Li4RuH6 (space group R-3c) was studied in r2SCAN+rVV10, where its theoretical density equals 2.43 g cm⁻³, its formation energy with respect to competing phases equals -65 meV atom⁻¹ and its cohesive energy per atom equals 2.96 eV per atom.
Within r²SCAN, NaCl-type barium sulphide is found to have a shear modulus of elasticity of 26 GPa and an elastic modulus of 65 GPa.
Cu2MgO4 (space group #13) was studied in r²SCAN, where its shear modulus of elasticity equals 50 GPa and its elastic modulus equals 127 GPa.
Al10Si2O19 (space group #6) was studied in HSE06, where its computed VBM–CBM gap equals 5.79 eV.
Within r²SCAN, Ir2Ga3 (space group #116) is found to have a magnetic moment of 0.00 Bohr magnetons per atom.
Zn2Ti3O8 (space group #155) was studied in r2SCANh, where its atomic volume equals 11.1 Å³ per atom.
AlW6O15F6 (space group R-3) was studied in r²SCAN, where its formation energy per atom equals -2.64 eV per atom.
W2Mn (space group I4/mmm) was studied in r²SCAN, where its magnetic moment equals 0.00 Bohr magnetons per atom.
Pb2FeTaO6 (lead iron tantalate) (space group #107) was studied in r2SCAN+U, where its maximum local moment m_max equals 3.86 Bohr magnetons, its magnetisation μ0M equals 0.00 T and its magnetic energy difference ΔE = E_other − EFM (lowest-energy other order) equals -11.7 meV per magnetic atom. In experiments on Pb2FeTaO6 (alloy, R3m), the ordered moment is 3.08 μB (for Fe, 10 K, neutron powder diffraction).
ordered CdSb0.5As0.5 (space group #19) (temperature: 600, bands: hse06, carriers: electrons, doping: 19) was studied in AMSET without the carriers' screening of phonons (r2SCAN's bands fitted to HSE06's, with spin-orbit coupling), where its fraction of electron scattering due to polar phonons in the pure crystal at 600 K equals 89 %, its polar optical phonon scattering rate of electrons in the pure crystal at 600 K equals 55.1 per ps, its AMSET n-type conductivity at 600 K for n = 10¹⁹ cm⁻³ equals 144 S/cm and its Seebeck coefficient calculated with AMSET at 600 K and an electron concentration of 10¹⁹ cm⁻³ equals -350 μV K⁻¹.
MnTiN2 (space group #122) was studied in r2SCAN with the gap of HSE06, with independent particles, where its film k at 248 nm equals 1.54 and its real part of the film's complex refractive index at 248 nm equals 1.97.
SrWO4 (strontium tungstate) (space group #230) was studied in r2SCAN+U, where its theoretical density equals 5.45 g cm⁻³ and its formation energy with respect to competing phases equals 145 meV atom⁻¹. Measurements on SrWO4 (scheelite, I41/a) find a density of 6.35 g/cm³ (calculated from X-ray cell).